1. Th3PoO8(0001) (space group R-3m, No. 166): r²SCAN ionization potential (IP) 5.27 eV
2. YGeSiH4BrF2 (space group P2/m, No. 10): r²SCAN bulk modulus 15 GPa
3. LuMn4Be10SiAs9 (space group Cm, No. 8): r²SCAN ρ_calc 5.00 g/cm³, energy above the convex hull of competing phases 86 meV atom⁻¹, crystal binding energy relative to isolated atoms 3.73 eV atom⁻¹
4. intermetallic Mn3FeNi6 (space group P4/mmm, No. 123): r²SCAN volume 11.8 A^3/atom
5. Ti3ON (space group R-3), (11-23) surface: r²SCAN E_surf 1.89 J/m²
6. Zn2SiS2 (space group R3m, No. 160): r²SCAN Debye-averaged speed of sound 3.65 km s⁻¹, maximum sound velocity over all directions 6.51 km s⁻¹, minimum acoustic velocity v_min over all propagation directions 2.65 km s⁻¹, polycrystalline specific acoustic impedance ρv_L 22.5 MRayl, amorphous limit of the lattice thermal conductivity at 300 K from the Cahill model 0.85 W/mK
7. cesium tantalum telluride (Cs3TaTe4) (space group Pnma, No. 62), temperature: 300: r2SCAN+rVV10 κph ∥ c (300 K, BTE, r2SCAN) 0.16 W/mK
8. BaBe8As2P4(107) (space group Immm, No. 71): r2SCAN+rVV10 ionization potential (IP) 4.01 eV
9. C15 ZrFe2 (space group Fd-3m): r²SCAN maximum on-site magnetic moment 2.52 μ_B, net magnetization 0.93 T, magnitude of the spin polarization at the Fermi level 10 %, energetic preference for ferromagnetism over the lowest-lying alternative ordering 152 meV per magnetic atom [expt.: ordered moment 1.56 μB (MgCu2 type, for Fe), net moment 1.05 μB/atom (at 4.2 K)]
10. intermetallic Ru2TiSn (space group I4/mmm, No. 139): r2SCAN+rVV10 bulk modulus 230 GPa
11. sodium niobium oxide (NaNbO2) (space group P-6m2, No. 187): r²SCAN bulk modulus 162 GPa
12. zinc tin oxide (Zn2Sn3O8) (space group C2/m, No. 12): r2SCANh computed band gap 2.96 eV
13. lanthanum zirconium nitride (LaZrN2) (space group Fd-3m, No. 227): r²SCAN bulk modulus 190 GPa
14. RaSiO3 (space group Pnma, No. 62): r²SCAN volume 17.0 A^3/atom
15. intermetallic WMo3Re4 (space group Pmm2, No. 25): r²SCAN heat of formation 0.03 eV atom⁻¹
16. NaAuO2 (space group C2/m): HSE computed direct gap Eg^dir 3.39 eV